Computed values

B20 manganese silicide (No. 198); r²SCANh; volume: 12 Å³/atom; vs expt.: volume = 11.82 Å³/atom (diffraction)